LaRhNP(1 0 0) [P4/nmm] (3.9 Å film) was studied in r²SCAN, where its ionisation energy equals 2.98 eV.

Within PET-OMat-S+D3(BJ) (machine-learned potential), the point defect V_Se[0] (site 3 of 3) in Zr2TiSe6 [P-3m1] (36-atom cell, from the pure elements) is found to have an E_form of 3.36 eV.

The (100) surface of K2CdGeSe4 [I-42m] (4.0 Å film) was studied in r2SCAN+D3(BJ), where its ionisation energy equals 5.69 eV.

Within LDA, Mg substituting for Bi (3-fold site) in pilsenite (Bi4Te3) [R-3m] (1 in 16) is found to have a theoretical E_gap (HOMO-LUMO) of 0.000 eV.

Within LDA, the point defect Te_S (next to 1 Ag, 2 In and 1 Sn) in AgIn3Sn2S8 [R3m] (1 in 16) (remark: doubtful: it includes the strain energy of another functional's geometry) is found to have an energy of substitution of 0.82 eV.

The (11-20) surface of Fe2Co [P-6m2] (4.9 Å film) was studied in HSEsol (remark: doubtful), where its work function φ equals 4.18 eV.

Within LDA+SOC, a two-dimensional structure of TaSe2 [R-3m] (2 layers) is found to have a work function φ of 4.98 eV. Experiment gives TaSe2 (P63/mmc) a work function of 5.5 eV (film, 4 layers, in-situ ultraviolet photoemission).

The point defect Pb_Ga (site 2 of 2) in CrRh4CuGa2 [P4/mmm] (1 in 8) was studied in r²SCAN, where its mean density of states in a window of roughly ±0.4 eV centred on EF equals 0.534 states/eV per atom, its spin polarisation in the vicinity of the Fermi level equals 3.96 %, its M_tot per cell equals 0.521 μ_B and its highest spin moment of any atom equals 3.019 μ_B.

The (10-10) surface of Cs2CaCdI6 [P-3m1] (7.1 Å film) was studied in PBEsol+D3(BJ), where its theoretical minimum vertical band gap equals 2.659 eV.

Within SevenNet-0 (machine-learned potential), RuNiCuAl2 [I4mm] is found to have a V/N of 12.6 Å³ per atom.

A neutral Al-on-Nb antisite in MgNbRuAl [F-43m] (32-atom cell) was studied in optB86b-vdW (remark: doubtful), where its M_tot per cell equals 0.005 μ_B.

Within GGA-PBEsol, a (101) thin film of Nb2Pt (about 12 Å thick) is found to have a work function φ of 4.40 eV.

TiNbC(11-20) [R3m] (7.7 Å film) was studied in AM05 (remark: doubtful: it includes the strain energy of another functional's geometry), where its surface energy γ equals 3.34 J/m2.

Zr2Mo3Si4(0 1 0) [P21/c] (13.4 Å film) was studied in AM05 (remark: doubtful: it includes the strain energy of another functional's geometry), where its surface energy γ equals 2.61 J/m2.

Within GGA-PBEsol, RhAsTe [Pca21] is found to have a theoretical band gap of 0.42 eV.

Within GGA-PBEsol, the point defect v_Ti[0] (15-fold site) in Ti6V7 [R-3m] (52-atom cell, V-rich) is found to have an E_form of 3.41 eV.

ordered AlAs0.8Sb0.2 [C2/m] was studied in GGA-PBEsol, where its V/N equals 19.1 Å³ per atom.

Y2SSe2(0 1 0) [Immm] (5.6 Å film) was studied in WC, where its conduction band minimum below the vacuum level equals 4.01 eV.

The (100) surface of YCoRuGe2 [I-4m2] (8.1 Å film) was studied in HSE, where its work function φ equals 4.47 eV.

Within GGA-PBEsol, HgAsP(11-20) [R3m] (8.7 Å film) is found to have an ionisation energy of 4.64 eV.

A neutral Pd vacancy in Fe3PtPd2 [Pmmm] (36-atom cell) was studied in SOGGA, where its mean density of states in a window of roughly ±0.4 eV centred on EF equals 0.838 states/eV per atom, its spin polarisation in the vicinity of the Fermi level equals -57.54 %, its M_tot per cell equals 59.96 μ_B and its highest spin moment of any atom equals 3.032 μ_B.

Within GGA-PBEsol, ScHf2N3(10-10) [P-3m1] (13.7 Å film) is found to have a work function φ of 4.18 eV.

Within HSE, a neutral C vacancy (next to 2 Nb and 4 V) in V2TaNb2C5 [C2/m] (30-atom cell, from the pure elements) (remark: doubtful: it includes the strain energy of another functional's geometry) is found to have an E_form of -0.39 eV.

Within r²SCAN, the point defect Sb_Se (next to 1 Cu and 2 In) in CuIn4AlSe8 [P-42m] (1 in 16) is found to have a unit cell dimension a of 5.859 angstrom, a c of 11.40 angstrom, an average nearest-neighbor distance at the 3-coordinate dopant site of 2.705 angstrom and a change in cell volume per atom of 1.573 %.

Within LAK, Hf2Cr3Mn [R-3m] is found to have a mean density of states in a window of roughly ±0.4 eV centred on EF of 0.638 states/eV per atom.

BaSbO2Cl(1 0 0) [Cmcm] (11.6 Å film) was studied in GGA-PBEsol, where its surface energy γ equals 0.80 J/m2.

Ba4P2O(1 1 0) [Cmce] (9.7 Å film) was studied in HISS+SOC, where its theoretical minimum vertical band gap equals 1.559 eV.

The point defect In_Ga[0] in In2GaAlAs4 [P3m1] (32-atom cell, from the pure elements) was studied in r²SCAN (remark: doubtful: it includes the strain energy of another functional's geometry), where its E_form equals 0.05 eV.

Within HSE, the point defect V_Co[0] in HfCo2P2 [P-3m1] (30-atom cell) is found to have a mean density of states in a window of roughly ±0.4 eV centred on EF of 0.446 states/eV per atom.

Within PET-OMat-S (machine-learned potential), TaW4 [I4/m] is found to have a ΔHf of -0.07 eV per atom.

Within LDA, the point defect Ti_Cu in Cu3AsS4 [P-43m] (1 in 12) (remark: doubtful: it includes the strain energy of another functional's geometry) is found to have an energy of substitution of -2.10 eV.

Within r²SCAN, Hf5Zr2N2 [C2/m] is found to have a ΔHf of -0.84 eV per atom.